Computed values

Compound	Symmetry	Case	Functional	Result	measured
RbCr(SO₄)₂	#12	-	DFT (r2SCAN)	energy of formation -1.82 eV/atom	-
Au₄Al	#87	-	DFT (r2SCAN)	density 15.93 g/cm³; energy above competing phases 19 meV/atom; cohesive energy 3.65 eV/atom; states at Fermi level 0.25 per eV per atom	Au4Al (cubic, P4132): density = 16.2 g/cm³
AlTi₄N₃ MAX phase	-	-	DFT (PBE)	volume 11.4 Å³/atom	volume = 11.33 Å³/atom (diffraction)
Sc₄Hf₃O₁₂	#2	-	DFT (r2SCAN)	volume 11.6 Å³/atom	-
GdFe₆Ga₆	#71	-	DFT (r2SCAN)	largest atomic moment 7.20 μB; magnetisation 0.38 T; size of the spin polarisation at Fermi level 45 %; lead of parallel spins over the best other order -32 meV per magnetic atom	Gd0.076923Fe0.461538Ga0.461538 (alloy, Immm): saturation moment per atom = 0.34 μB (5 K, SQUID)
TlAg₃O₃	#57	-	DFT (r2SCAN)	net moment 0.00 μB/atom	-
OsCl₄	#139	-	r2SCAN+rVV10	energy of formation -0.41 eV/atom	OsCl4 (phase not stated): formation enthalpy = -254.8 kJ/mol (298 K)
NaLi₂AlF₆	#7	compare: mixture	RPBE against the same mixture	energy in RPBE above the mixture of its competing phases 36 meV per atom	-
Ca₂Fe₅O₁₀	#12	-	r2SCAN+U+rVV10	volume 12.3 Å³/atom	-
PrGa	#63	-	DFT (r2SCAN)	energy of formation -0.69 eV/atom	-
Y4Ir7Si6	Im-3m	-	DFT (PBE)	density 10.91 g/cm³; cohesive energy 6.63 eV/atom; states at Fermi level 0.43 per eV per atom	-
TcNiAl2	Fm-3m	-	the learned potential PET-OMATPES, at its own relaxed structure and not DFT's	volume in a learned potential, at its own relaxed structure 12.78 Å³ per atom; formation energy in a learned potential, at its own relaxed structures -0.538 eV per atom; energy above rivals in a learned potential, at its own relaxed structures 49 meV per atom	-
Li₄CoO₂F₃	#166	-	hybrid DFT (HSE06)	theoretical band gap 4.56 eV	-
BaFeMo₂O₈	#164	-	DFT (r2SCAN)	volume 16.8 Å³/atom	-
SrCrTeF	#129	-	DFT (r2SCAN)	energy of formation -2.12 eV/atom	-
Gd₂Os₅Ga₉	#139	-	DFT (r2SCAN)	largest atomic moment 7.05 μB; magnetisation 0.00 T; size of the spin polarisation at Fermi level 0.0 %; lead of parallel spins over the best other order -10 meV per magnetic atom	-
TlMgIBr₂	#62	-	r2SCAN+rVV10	theoretical band gap 3.00 eV	-
Tl2LuYO4	P3m1	-	HSE06+D3	theoretical band gap 2.63 eV	-
Be4TiN4	P63mc	-	DFT (PBE)	volume 7.8 Å³/atom	-
thortveitite-type Mn₂P₂O₇	-	-	r2SCAN+rVV10	density 3.78 g/cm³; cohesive energy 5.47 eV/atom	density = 3.71 g/cm³
antiperovskite K₃AuO	-	-	rev-vdW-DF2	energy of formation -0.84 eV/atom	-
Na₂HgHfF₈	#16	-	DFT (r2SCAN)	energy of formation -3.12 eV/atom	-
MgSiF₆	#14	-	DFT (r2SCAN)	density 3.04 g/cm³; energy above competing phases -59 meV/atom; cohesive energy 5.07 eV/atom	-
LiZnSbO4	Imma	-	r2SCAN+rVV10	energy of formation -1.81 eV/atom	-